Simulation summary

When lanthanum copper germanide (LaCuGe) [P63/mmc] is calculated with DFT (PBEsol), the energy of formation is -0.67 eV/atom.
When tungsten ditelluride [P-6m2] (-1.5% biaxial (0001) strain at constant perpendicular cell length) is calculated with GLLB-SC, the mean electron mass is 0.45 m_e.
When Cs2Pt4SeS5 [Cm] is calculated with PET-OMat-S (machine-learned potential), the shear modulus (Hill average) is 13.76 GPa, the Young's modulus (Hill average) is 35.34 GPa, the Poisson's ratio (Hill average) is 0.284, the longitudinal speed of sound in a polycrystal is 2.641 km/s, the transverse speed of sound in a polycrystal is 1.450 km/s and the elastic Debye temperature is 160.0 K.
When As4GeS8 [F-43m] is calculated with DFT (PBEsol) (remark: without LO-TO splitting), the top optical phonon is 366 cm-1.
We ran DFT (r2SCAN) on HfInS2 [R-3m] and found that its volume is 24.5 Å³/atom.
When Cu5AuAg2In6Sn2 [Fmm2] ((010) in-plane biaxial strain of +2.4%) is calculated with DFT (PBEsol) (remark: doubtful), the energy relative to the unstrained cell is 5.974 meV/atom.
When InAlPAs [P3m1] is calculated with DFT (r2SCAN), the volume is 24.2 Å³/atom.
When Cu3BS4 [I-42m] is calculated with DFT (PBEsol), the energy of formation is -0.37 eV/atom.
We ran DFT (LDA) on α-Ti [P63/mmc] (+2.25% shear strain between [0001] and [11-20]) and found that its mean Fermi velocity is 2.444 10⁵ m/s.
We ran SCAN on strontium scandium gold oxide (Sr2ScAuO6) [Fm-3m] (remark: doubtful) and found that its hole mass (harmonic mean over directions) is 2.310 m_e.
We ran PET-MAD-S 1.6 (machine-learned potential) on Mo15Sn2Se19 [R-3c] (-1% biaxial strain in the (0001) plane) and found that its lowest optical phonon at the zone centre (negative if imaginary) is -46.23 cm⁻¹.
When C6H8Br4Hg2N2 [P-1] (with the lattice vectors of C6H8Cl4Hg2N2) is calculated with DD-RSH-CAM, the calculated band gap is 4.83 eV.
We ran AM05+SOC on V2IrNi2Si4 [P3m1] and found that its net moment is 0.16 μB/atom.
We ran hybrid DFT (HSE06) on Sr2TeSeV4O16 [C2/m] and found that its calculated smallest direct gap is 2.515 eV.
We ran vdW-DF-cx on yttrium nickel indium germanide (Y2Ni3InGe4) [P-4m2] (remark: doubtful) and found that its density of states within about 0.2 eV of the Fermi level is 0.339 states/eV per atom.
We ran hybrid DFT (HSE06) on chalcopyrite zinc tin arsenide ((001) in-plane biaxial strain of +1.5%) and found that its volume is 25.8 Å³/atom. When unstrained ZnSnAs2 (I-42d) is measured, the volume is 25.04 Å³/atom (diffraction).